[HSE06+D3] Hf4ZrS9Se [No. 156]: lattice parameter a = 3.637 Å, c = 30.30 Å, D_calc = 5.610 g/cm^3, average nearest-neighbor distance ⟨d_NN⟩ = 2.546 Å
[r²SCAN] Ca2Nb2O7 [P21]: lattice parameter a = 7.677 Å, lattice parameter b = 5.484 Å, c = 13.43 Å, D_calc = 4.486 g/cm^3, average nearest-neighbor distance ⟨d_NN⟩ = 1.980 Å, β (conventional cell) = 98.31 deg; vs measured: a = 7.697 Å (crystal structure determination, on the paper's own axes), density 4.39 g/cm³
[r²SCAN] Hg2Ge2PAs3 [No. 5], +0.5% biaxial strain in the (001) plane: lattice parameter a = 8.415 Å, lattice parameter b = 11.31 Å, c = 8.344 Å, D_calc = 6.708 g/cm^3, average nearest-neighbor distance ⟨d_NN⟩ = 2.458 Å, shortest As–X distance (X in the first shell) = 2.441 Å
[r2SCAN+D3(BJ)] C4H4GaI3N2 [No. 2], -3.6% biaxial strain in the (010) plane: lattice parameter a = 6.929 Å, lattice parameter b = 9.450 Å, c = 9.107 Å, D_calc = 3.422 g/cm^3, average nearest-neighbor distance ⟨d_NN⟩ = 1.492 Å, shortest C–X distance (X in the first shell) = 1.081 Å; vs measured: C4H4GaI3N2 (P-1): a = 7.149, b = 9.399, c = 9.517 Å (single crystal, 123 K, single-crystal X-ray diffraction, on the paper's own axes)
[PBE+U] K2CrSiO5 [Pmmn]: lattice parameter a = 6.417 Å, lattice parameter b = 6.714 Å, c = 5.950 Å
[r²SCAN] Hf4Ti2SiGe3 [No. 38]: lattice parameter a = 3.738 Å, lattice parameter b = 9.742 Å, c = 9.720 Å, D_calc = 9.905 g/cm^3, average nearest-neighbor distance ⟨d_NN⟩ = 2.625 Å, shortest Ge–X distance (X in the first shell) = 2.519 Å
[r²SCAN] In5AsSb4 [No. 160]: lattice parameter a = 4.577 Å, c = 56.03 Å, D_calc = 5.568 g/cm^3, average nearest-neighbor distance ⟨d_NN⟩ = 2.778 Å, shortest Sb–X distance (X in the first shell) = 2.817 Å, longest Sb bond length in the first coordination shell = 2.847 Å
[HSE06+D3] C8H24In2N2 [No. 14] (remark: doubtful: two programs disagree under rVV10): lattice parameter a = 7.372 Å, lattice parameter b = 12.99 Å, c = 7.256 Å
[r²SCAN] CuHg2AlTe4 [No. 31], -3% uniaxial strain along [100]: lattice parameter a = 8.562 Å, lattice parameter b = 7.814 Å, c = 7.363 Å, D_calc = 6.756 g/cm^3, average nearest-neighbor distance ⟨d_NN⟩ = 2.647 Å, shortest Al–X distance (X in the first shell) = 2.631 Å
[r2SCAN+D3(BJ)] C18H14O2S2 [No. 2] (remark: doubtful: two programs disagree under rVV10): lattice parameter a = 3.808 Å
[r²SCAN] MgVF6 [No. 12]: lattice parameter a = 17.14 Å, lattice parameter b = 5.447 Å, c = 7.497 Å, D_calc = 2.990 g/cm^3, average nearest-neighbor distance ⟨d_NN⟩ = 1.824 Å, β (conventional cell) = 115.7 deg
[GGA-PBEsol] SmRh3B [Pm-3m]: lattice parameter a = 4.179 Å, D_calc = 10.69 g/cm^3, average nearest-neighbor distance ⟨d_NN⟩ = 2.263 Å; vs measured: a = 4.195 Å (diffraction)
[r²SCAN] C14H18Br2At2N2 [P-1], at 1.5 GPa: lattice parameter a = 7.258 Å, lattice parameter b = 8.016 Å, c = 8.702 Å, D_calc = 3.033 g/cm^3, average nearest-neighbor distance ⟨d_NN⟩ = 1.295 Å, shortest C–X distance (X in the first shell) = 1.080 Å
[r²SCAN] Zr2B3 [No. 63]: lattice parameter a = 3.540 Å, lattice parameter b = 20.43 Å, c = 3.198 Å, D_calc = 6.171 g/cm^3, average nearest-neighbor distance ⟨d_NN⟩ = 2.125 Å, shortest B–X distance (X in the first shell) = 1.844 Å
[r²SCAN] Pd2Zn3 [P-3m1]: lattice parameter a = 4.224 Å, c = 5.149 Å, D_calc = 8.537 g/cm^3, average nearest-neighbor distance ⟨d_NN⟩ = 2.533 Å, shortest Zn–X distance (X in the first shell) = 2.523 Å, longest Zn bond length in the first coordination shell = 3.040 Å
[r²SCAN] LaCoIr [Imma]: lattice parameter a = 5.210 Å, lattice parameter b = 5.470 Å, c = 7.339 Å, D_calc = 12.39 g/cm^3, average nearest-neighbor distance ⟨d_NN⟩ = 2.751 Å, shortest Ir–X distance (X in the first shell) = 2.633 Å
[r²SCAN] Ti10ON [No. 2], +2% uniaxial strain along [001]: lattice parameter a = 5.071 Å, lattice parameter b = 5.563 Å, c = 7.727 Å, D_calc = 4.670 g/cm^3, average nearest-neighbor distance ⟨d_NN⟩ = 2.068 Å, shortest Ti–X distance (X in the first shell) = 2.055 Å
[r²SCAN] NaLi2MoF6 [R-3]: lattice parameter a = 5.242 Å, c = 14.93 Å, D_calc = 3.460 g/cm^3, average nearest-neighbor distance ⟨d_NN⟩ = 1.941 Å
[r²SCAN] V11Mo [No. 71]: lattice parameter a = 4.217 Å, lattice parameter b = 5.991 Å, c = 12.76 Å, D_calc = 6.759 g/cm^3, average nearest-neighbor distance ⟨d_NN⟩ = 2.561 Å
[r²SCAN] TaW7 [No. 12], -1.6% uniaxial strain along [100]: lattice parameter a = 5.422 Å, lattice parameter b = 9.047 Å, c = 5.300 Å, D_calc = 19.02 g/cm^3, average nearest-neighbor distance ⟨d_NN⟩ = 2.710 Å, shortest W–X distance (X in the first shell) = 2.707 Å
[GGA-PBEsol] BST50 [No. 99], +1.6% biaxial strain in the (001) plane: lattice parameter a = 3.991 Å, c = 7.807 Å, D_calc = 5.563 g/cm^3, average nearest-neighbor distance ⟨d_NN⟩ = 2.113 Å, out-of-plane strain ε_⊥ for the (001) orientation = -1.486 %
[r²SCAN] WRuIr2O8 [No. 35], +3% uniaxial strain along [100]: lattice parameter a = 6.649 Å, lattice parameter b = 6.600 Å, c = 6.080 Å, D_calc = 9.925 g/cm^3, average nearest-neighbor distance ⟨d_NN⟩ = 1.961 Å, shortest Ru–X distance (X in the first shell) = 1.954 Å
[GGA-PBEsol] BaSrO4 [No. 12], at 16 GPa (remark: doubtful): lattice parameter a = 6.359 Å
[r²SCAN] LaCrCl2F4 [No. 139], spins alternating (001) planes: lattice parameter a = 5.960 Å, c = 10.34 Å, D_calc = 3.055 g/cm^3, average nearest-neighbor distance ⟨d_NN⟩ = 2.067 Å
[GGA-PBEsol] mu-Nb6Co7 [No. 166], -1% uniaxial strain along [0001]: lattice parameter a = 4.822 Å, c = 25.42 Å, D_calc = 9.439 g/cm^3, average nearest-neighbor distance ⟨d_NN⟩ = 2.486 Å, shortest Nb–X distance (X in the first shell) = 2.582 Å, longest Nb bond length in the first coordination shell = 3.081 Å
[r²SCAN] Hf8NiGe3 [P422]: lattice parameter a = 6.563 Å, c = 5.241 Å, D_calc = 12.54 g/cm^3, average nearest-neighbor distance ⟨d_NN⟩ = 2.723 Å, shortest Hf–X distance (X in the first shell) = 2.774 Å, longest Hf bond length in the first coordination shell = 3.549 Å
[r²SCAN] VNiSi [Pnma], +1.2% uniaxial strain along [001]: lattice parameter a = 5.980 Å, lattice parameter b = 3.460 Å, c = 6.970 Å, D_calc = 6.343 g/cm^3, average nearest-neighbor distance ⟨d_NN⟩ = 2.334 Å, shortest Si–X distance (X in the first shell) = 2.249 Å; vs measured: VNiSi (Pnma): a = 5.956 Å (powder, Guinier X-ray diffraction, on the paper's own axes)
[HSE06+D3] C18H16N2O4 [No. 2], -3% biaxial strain in the (100) plane: lattice parameter a = 5.920 Å, lattice parameter b = 7.736 Å, c = 8.502 Å, D_calc = 1.451 g/cm^3, average nearest-neighbor distance ⟨d_NN⟩ = 1.121 Å, shortest C–X distance (X in the first shell) = 1.081 Å; vs measured: C18H16N2O4 (P-1): a = 5.741, b = 8.219, c = 8.838 Å (single crystal, 293 K, single-crystal X-ray diffraction, on the paper's own axes)
[r²SCAN] Sc5PSe4 [No. 87]: lattice parameter a = 8.635 Å, c = 5.428 Å, D_calc = 4.691 g/cm^3, average nearest-neighbor distance ⟨d_NN⟩ = 2.622 Å, shortest P–X distance (X in the first shell) = 2.523 Å, longest P bond length in the first coordination shell = 2.714 Å
[r²SCAN] SrMgAuSi2 [No. 119]: lattice parameter a = 4.335 Å, c = 10.87 Å, D_calc = 5.934 g/cm^3, average nearest-neighbor distance ⟨d_NN⟩ = 2.665 Å
[HSE] Pb2Cd2SSe3 [Cm]: lattice parameter a = 13.76 Å, lattice parameter b = 4.154 Å, c = 7.204 Å, D_calc = 7.441 g/cm^3, average nearest-neighbor distance ⟨d_NN⟩ = 2.864 Å, β (conventional cell) = 100.1 deg
[r2SCAN+D3(BJ)] C10H8Br2Cl2N2Pd [P-1], at 1 GPa: lattice parameter a = 5.076 Å, lattice parameter b = 7.066 Å, c = 9.213 Å, D_calc = 2.571 g/cm^3, average nearest-neighbor distance ⟨d_NN⟩ = 1.325 Å, shortest H–X distance (X in the first shell) = 1.079 Å; vs measured: C10H8Br2Cl2N2Pd (P-1): a = 5.465, b = 6.96, c = 9.592 Å (150 K, X-ray diffraction, on the paper's own axes)